Calculated properties

Q: What does r2SCAN+rVV10 give for orthorhombic Ag<sub>2</sub>AuPd (Pmm2) ((001) in-plane biaxial strain of -2%) (remark: doubtful: the k-mesh, or the interpolation on it, may be too coarse)?
A: The density of states within about 0.2 eV of the Fermi energy is 0.274 states/eV per atom and the Fermi-surface average of v<sub>F</sub> is 10.06 10⁵ m/s.

Task: estimate the GGA-PBEsol result for tetragonal SnPbBa<sub>2</sub>O<sub>6</sub> (P4/mmm) (under uniaxial strain of +1.5% in the [100] direction).
Answer: c-axis lattice parameter 4.202 Å, density ρ 7.671 g/cm3, average nearest-neighbor distance 2.256 Å, minimum first-shell distance around O 2.065 Å, d<sub>max</sub> from O to its first coordination shell 2.171 Å and strain averaged over the two transverse directions -0.350 %

Task: estimate the GGA-PBE result for TaMo2Cu2Al6 (Cm) (+0.8% biaxial strain in the (001) plane).
Answer: calculated energy gap 0.00 eV

Q: What does PET-OMat-S (machine-learned potential) give for tetragonal ordered GeS<sub>0.5</sub>Se<sub>0.5</sub> (P4/mmm)?
A: The B<sub>0</sub> is 68 GPa.

Task: estimate the GGA-PBE result for rhombohedral ordered Sc<sub>0.8</sub>Al<sub>0.1</sub>In<sub>0.1</sub>N (R-3m) (at a pressure of 3 GPa).
Answer: relative volume variation -1.452 %

Task: estimate the LDA (VWN) result for a 2D sheet of GaCuAsCl (using the CuScAsCl cell parameters).
Answer: density of states within about 0.2 eV of the Fermi energy 0.679 states/eV per atom

Q: What does PBE+D3(BJ) give for orthorhombic GePN<sub>3</sub> (Amm2)?
A: The calculated energy gap is 0.76 eV.

Q: What does r2SCAN+rVV10 give for orthorhombic Sn<sub>2</sub>CuPd<sub>5</sub> (Pmm2) (remark: doubtful: it includes the strain energy of another functional's geometry)?
A: The heat of formation is -0.45 eV per atom.

Q: What does GGA-PBEsol give for Pb3STe2 (I4/mmm) (+2.4% uniaxial strain along [001])?
A: The atomic volume is 31.6 Å³ per atom.

Q: What does GGA-PBEsol give for hexagonal SnTaS<sub>2</sub> (P6<sub>3</sub>/mmc) ((0001) in-plane biaxial strain of +2%)?
A: The density of states within about 0.2 eV of the Fermi energy is 0.289 states/eV per atom, the total energy per atom referenced to zero strain is 9.348 meV atom⁻¹ and the mean in-plane stress σ<sub>∥</sub> (positive = tensile) is 3.669 GPa.

Task: estimate the PBE+D3(BJ) result for rhombohedral BiSbTe<sub>3</sub> (R3m) (under uniaxial strain of +1.5% in the [1-100] direction).
Answer: cell parameter a 4.367 Å, c-axis lattice parameter 29.78 Å, density ρ 7.295 g/cm3, average nearest-neighbor distance 3.060 Å, minimum first-shell distance around Te 3.009 Å and d<sub>max</sub> from Te to its first coordination shell 3.235 Å

Task: estimate the MACE-MPA-0 (machine-learned potential) result for monoclinic NiPt<sub>3</sub>GeSi<sub>3</sub> (Pm).
Answer: atomic volume 14.8 Å³ per atom

Q: What does GGA-PBE give for cubic GaCo (Pm-3m) (using the RuGa cell parameters)?
A: The density of states within about 0.2 eV of the Fermi energy is 0.707 states/eV per atom, the Fermi-surface average of v<sub>F</sub> is 3.169 10⁵ m/s, the spin polarization near the Fermi level is 37.71 %, the largest on-site spin moment is 0.373 μB, the direction-averaged ω<sub>p</sub> is 4.341 eV and the directionally averaged resistivity–mean free path product is 10.49 10⁻¹⁶ Ω m².

Q: What does MS2 give for cubic lead metasilicate (PbSiO<sub>3</sub>) (Pm-3m) (using the PbGeO<sub>3</sub> cell parameters)?
A: The calculated minimum direct band gap is 2.544 eV.

Task: estimate the HSE06 hybrid DFT result for trigonal ordered ZnS<sub>0.5</sub>Te<sub>0.5</sub> (P3m1) (strained +2.25% in shear between [1-100] and [11-20]).
Answer: calculated energy gap 1.24 eV
Experimentally, unstrained ZnS0.5Te0.5 (alloy) has a band gap of 2.36 eV.

Task: estimate the GGA-PBEsol result for hexagonal TlRbTe<sub>2</sub> (P6<sub>3</sub>/mmc) (using the RbBiTe<sub>2</sub> cell parameters).
Answer: elastic stiffness constant C<sub>11</sub> 18.21 GPa, elastic stiffness constant C<sub>12</sub> 29.47 GPa, elastic stiffness constant C<sub>13</sub> 13.85 GPa, elastic stiffness constant C<sub>33</sub> 38.45 GPa and elastic stiffness constant C<sub>44</sub> 7.45 GPa

Task: estimate the Stillinger-Weber (force field) result for trigonal ordered CdS<sub>0.875</sub>Se<sub>0.125</sub> (P3m1) (under uniaxial strain of +1.5% in the [1-100] direction).
Answer: total energy per atom referenced to zero strain 1.762 meV atom⁻¹ and stress along the uniaxial loading direction (positive for tension) 1.488 GPa

Q: What does MACE-MPA-0 (machine-learned potential) give for Ag4CuNiSn2 (Pmm2)?
A: The B<sub>0</sub> is 83 GPa.

Q: What does HSEsol give for cubic cadmium selenide (F-43m)?
A: The calculated minimum direct band gap is 1.420 eV.
Experiment gives CdSe (F-43m) a band gap of 1.7 eV (zincblende, 300 K).

Q: What does GGA-PBE give for grattarolaite (Fe3PO7) (R3m) (-2.4% biaxial strain in the (0001) plane) (remark: not the ground state)?
A: The out-of-plane strain normal to (0001) is 2.348 %.

Task: estimate the GFN1-xTB (tight binding) result for hexagonal ordered Si<sub>0.5</sub>Ge<sub>0.5</sub> (P-6m2).
Answer: atomic volume 23.2 Å³ per atom

Task: estimate the GGA-PBEsol result for AlGa3N4 (P3m1) (-2.25% uniaxial strain along [11-20]).
Answer: atomic volume 11.0 Å³ per atom

Task: estimate the EAM (force field) result for tetragonal Ni<sub>6</sub>PtFe (P4/mmm) (under uniaxial strain of -0.75% in the [001] direction).
Answer: atomic volume 11.2 Å³ per atom

Q: What does GGA-PBEsol give for tetragonal PtPdGe<sub>2</sub> (P4mm)?
A: The heat of formation is -0.45 eV per atom.

Task: estimate the PET-OMat-S (machine-learned potential) result for WP (Fm-3m) (at 2.5 GPa).
Answer: atomic volume 15.2 Å³ per atom
Experiment gives WP (Pnma) at ambient pressure a volume of 14.39 Å³/atom (diffraction).

Task: estimate the PBE+D3(BJ) result for monoclinic LuAuCl<sub>4</sub> (C2/m) (remark: doubtful).
Answer: hole effective mass m<sub>h</sub>* harmonically averaged over directions 1.802 m0

Task: estimate the LDA (VWN) result for cubic AgTi<sub>3</sub> (Pm-3n).
Answer: calculated energy gap 0.00 eV

Q: What does GGA-PBEsol give for RuCoPtCu (P4mm)?
A: The density of states within about 0.2 eV of the Fermi energy is 0.882 states/eV per atom, the Fermi-surface average of v<sub>F</sub> is 3.157 10⁵ m/s, the spin polarization near the Fermi level is -19.30 % and the largest on-site spin moment is 0.472 μB.

Q: What does GGA-PBE give for monoclinic ordered CdS<sub>0.5</sub>Te<sub>0.5</sub> (C2/m)?
A: The heat of formation is -0.37 eV per atom.

Q: What does MACE-MPA-0 (machine-learned potential) give for ZnSnO2 (Pm)?
A: The heat of formation is -1.28 eV per atom.

Q: What does r2SCAN meta-GGA give for monoclinic V<sub>4</sub>RbO<sub>10</sub> (C2/m)?
A: The calculated gap between occupied and unoccupied bands at the sampled k-points (may overestimate the band gap, reported as 0 below 0.1 eV) is 0.00 eV.

Q: What does PET-OMat-S+D3(BJ) (machine-learned potential) give for tetragonal ordered Sc<sub>0.5</sub>In<sub>0.25</sub>Al<sub>0.25</sub>N (P4/mmm) (remark: without LO-TO splitting)?
A: The top zone-centre optical mode is 754 cm⁻¹.